Simulation summary

BeHgZn2S4 (space group R3m, rhombohedral), -1.5% strain applied along the [1-100] axis by r2SCAN => volume 20 Å3/atom
In5NP4 (space group R3m, rhombohedral) by PBEsol => volume 23 Å3/atom
HfZrWC2 (space group R3m, rhombohedral) by N12 => volume 13 Å3/atom
ordered In0.5Ga0.5P (space group Cmmm, orthorhombic), under 3 GPa pressure by PBEsol => volume 23 Å3/atom
InAlAsSb (space group P2221) by GAM => volume 31 Å3/atom
Zr2Ir3Cd2 (space group R-3m, rhombohedral), +1.2% strain applied along the [1-100] axis by HSEsol => volume 18 Å3/atom
RuIrGa2 (space group Fm-3m, cubic) by HSE06 => volume 14 Å3/atom
BeZn3Se4 (space group Pm) by r2SCAN => volume 21 Å3/atom
NaAgIn2Se3Te (space group P1, triclinic) by r2SCAN => volume 31 Å3/atom
InGa3Te2Se2 (space group R3m, rhombohedral), (0001) in-plane biaxial strain of +1% by HSE06+D3(BJ) => volume 27 Å3/atom
Sc8Zr2ZnHg (space group I4/mmm, tetragonal) by BEEF-vdW => volume 23 Å3/atom
AsNO (space group P3_2, trigonal) by MACE-MPA-0 (machine-learned potential) => volume 15 Å3/atom
CrW3Sb8 (space group P422, tetragonal) by PBEsol (remark: not the ground state) => volume 20 Å3/atom
Zn2Sn2P3Sb (space group C2, monoclinic) by r2SCAN => volume 25 Å3/atom
NaLiMgS2 (space group P3m1, trigonal) by PET-MAD-S 1.6 (machine-learned potential) => volume 19 Å3/atom
NiMgS2 (space group P-4m2) by rVV10 => volume 19 Å3/atom
zinc-blende InBi by TM => volume 38 Å3/atom; vs experimental value: InBi (P4/nmm): volume = 29.88 Å³/atom (diffraction)
Cd3As2O8 (space group P-1, triclinic) by HSEsol => volume 14 Å3/atom; vs experimental value: Cd3As2O8 (P21/c): volume = 13.91 Å³/atom (diffraction)
Y3PtZn2 (space group P-3m1, trigonal) by r2SCAN+D3(BJ)-ATM => volume 22 Å3/atom
CrC (space group Fm-3m), +0.8% biaxial strain in the (110) plane by LDA (remark: doubtful) => volume 8 Å3/atom
Cs3KLi2P2 (space group Pm, monoclinic) by PBEsol => volume 32 Å3/atom
SeOF2 (space group P2_1/m, monoclinic) by PBEsol+D3 (remark: doubtful: it relaxed to a cell whose proportions differ from the given one's by over 8%) => volume 13 Å3/atom; vs experimental value: SeOF2 (Pca21): volume = 16.44 Å³/atom (diffraction)
SrPbSe2 (space group R-3m, rhombohedral) by PBEsol => volume 29 Å3/atom
Fr2AsOCl4F (space group I4mm, tetragonal), -2.4% strain applied along the [001] axis by PBEsol => volume 28 Å3/atom
SrCa2Mg6Sb6 (space group P-31m) by BLYP => volume 31 Å3/atom
LaInSb2Te6 (space group Imm2, orthorhombic) by SevenNet-l3i5 (machine-learned potential) => volume 35 Å3/atom
Ir2CuPtAl4 (space group C222, orthorhombic) by HSE06 => volume 14 Å3/atom
BaMgPd2Al2 (space group P-3m1) by HSE06 => volume 22 Å3/atom
IrRh (space group I41/amd) by rev-vdW-DF2 => volume 14 Å3/atom
ordered MoGe0.25Si1.75 (space group Pmm2, orthorhombic) by LDA => volume 13 Å3/atom
Sc2GaAlN4 (space group I-4, tetragonal), (001) in-plane biaxial strain of +2.4% by r2SCAN => volume 13 Å3/atom
CaCuZn2 (space group R3m, rhombohedral) by r2SCAN => volume 20 Å3/atom